Within SevenNet-0+D3(BJ) (machine-learned potential), sodium ferrite (NaFeO2) (C2/m, monoclinic) (under biaxial strain of -1% in the (100) plane) is found to have an energy relative to the unstrained cell of 1.439 meV/atom and a mean in-plane stress, positive in tension of -2.169 GPa. Within GW (G₀W₀@PBE), CaZn2N2 (P-3m1, trigonal) is found to have a computed band gap of 1.02 eV. Experimentally, CaZn2N2 (P-3m1) has a band gap of 1.9 eV (crystalline CaZn2N2, powder, 300 K, optical absorption). NbW (Cmmm, orthorhombic) was studied in LDA, where its density of states within about 0.2 eV of the Fermi level equals 0.640 states/eV per atom and its mean Fermi velocity equals 7.371 10⁵ m/s. Within GFN1-xTB (tight binding), TaMo3S8 (P-6m2, hexagonal) (under biaxial strain of -1.5% in the (0001) plane) (remark: doubtful: it relaxed to a cell whose proportions differ from the given one's by over 8%) is found to have a volume of 17.2 Å³/atom.